DFT results

PBE gives TlKPo (F$\bar{4}$3m) a magnetic moment per atom of 0.00 μ_B/atom.
a Pourbaix diagram (r²SCAN, with tabulated energies of ions and oxides) gives BaCuO2 (Cmcm) (pH: 12) a Pourbaix decomposition energy at pH 12 and 1.23 V of 0.37 eV atom⁻¹, a fraction of non-O, non-H atoms dissolved or released as gas at pH 12 and 1.23 V of 50 % and a Pilling–Bedworth ratio for the O-containing solids formed at pH 12 and 1.23 V of 0.3.